Computed values

cubic sodium tetraselenophosphate [I-43m, cubic] by HSE06 => computed electronic band gap 2.09 eV
orthorhombic Ba<sub>4</sub>BiFeO<sub>8</sub> [Cmmm, orthorhombic] by HSE06 => computed electronic band gap 2.12 eV
rhabdophane-type neodymium orthophosphate by r2SCAN (remark: 4f levels left out) => computed electronic band gap 5.96 eV
tetragonal AgCd<sub>2</sub>AlTe<sub>4</sub> [I-42m, tetragonal] by evGW0 => computed electronic band gap 2.12 eV
monoclinic disodium tellurite [P2<sub>1</sub>/c, monoclinic] by HSE06 => computed electronic band gap 4.33 eV
monoclinic Y<sub>3</sub>NiRh [P2<sub>1</sub>/m, monoclinic] by r2SCAN => computed electronic band gap 0.00 eV
tetragonal CaPbTe<sub>2</sub> [I4<sub>1</sub>/amd, tetragonal] by r2SCAN+rVV10 => computed electronic band gap 1.74 eV
rhombohedral lithium hexafluoroniobate [R-3, rhombohedral] by DD-r2SCANH with spin-orbit coupling => computed electronic band gap 10.85 eV
orthorhombic zinc monoarsenide by HSE06 => computed electronic band gap 0.92 eV; vs experiment: band gap 0.9 eV (diffuse reflectance)
jeppeite (potassium hexatitanate) [C2/m, monoclinic] by HSEsol => computed electronic band gap 4.59 eV; vs experiment: band gap 3.5 eV (powder)
orthorhombic MgZn<sub>2</sub>S<sub>3</sub> [Cmc2<sub>1</sub>, orthorhombic] by r2SCANh => computed electronic band gap 3.90 eV
monoclinic TaV<sub>2</sub>C [Cm, monoclinic] by r2SCAN => computed electronic band gap 0.00 eV
cubic BaIrAs [P2<sub>1</sub>3, cubic] by HSE06 => computed electronic band gap 0.00 eV
CaBi2Nb2O9 [Cmc21] by DD-r2SCANH with spin-orbit coupling => computed electronic band gap 4.48 eV; vs experiment: band gap 3.46 eV (orthorhombic)
orthorhombic ordered MgTe<sub>0.25</sub>Se<sub>0.75</sub> [Pmn2<sub>1</sub>, orthorhombic] by HSE06 => computed electronic band gap 3.44 eV
monoclinic CuInTeS [Cc, monoclinic] by r2SCAN => computed electronic band gap 0.45 eV
tetragonal Cu<sub>2</sub>MgSnTe<sub>4</sub> [I-42m, tetragonal] by HSE06 => computed electronic band gap 0.93 eV
Ca2BeN2 [I4/mmm] by HSE06 => computed electronic band gap 2.02 eV
triclinic Ti<sub>7</sub>SnNb<sub>8</sub>Sb<sub>8</sub>O<sub>48</sub> [P1, triclinic] by r2SCANh => computed electronic band gap 3.33 eV
monoclinic Y(CO<sub>3</sub>)<sub>2</sub> [C2/c, monoclinic] by r2SCAN => computed electronic band gap 0.00 eV
FeIrSb4C6O6F26 [P1] by HSE06 => computed electronic band gap 3.15 eV
wurtzite MgTe [P63mc] by HSE06 => computed electronic band gap 3.30 eV; vs experiment: band gap 3.49 eV (β, wurtzite, direct)
SiCH4Br [Pbca] by HSE06 => computed electronic band gap 6.16 eV
hexagonal tantalum monosulfide [P-6m2, hexagonal] by r2SCAN => computed electronic band gap 0.00 eV
trigonal Li<sub>2</sub>TeCl<sub>6</sub> [P321, trigonal] by HSE06 with spin-orbit coupling => computed electronic band gap 3.34 eV
monoclinic BeSnAsP [Cc, monoclinic] by HSE06 => computed electronic band gap 1.37 eV
Mn2Pd3Sn [C2/m] by r2SCAN => computed electronic band gap 0.00 eV
K3In2Te4 [P-1] by TASK => computed electronic band gap 2.17 eV
high-temperature Ba<sub>3</sub>Y(BO<sub>3</sub>)<sub>3</sub> by HSE06 => computed electronic band gap 6.47 eV
MgCdO2 [R-3m] by HSE06 => computed electronic band gap 2.96 eV
monoclinic Ba<sub>3</sub>Bi<sub>2</sub>Se<sub>6</sub> [C2/m, monoclinic] by HSE06 => computed electronic band gap 1.26 eV
triclinic RbLiSe<sub>2</sub>O<sub>7</sub> [P-1, triclinic] by DD-r2SCANH with spin-orbit coupling => computed electronic band gap 7.97 eV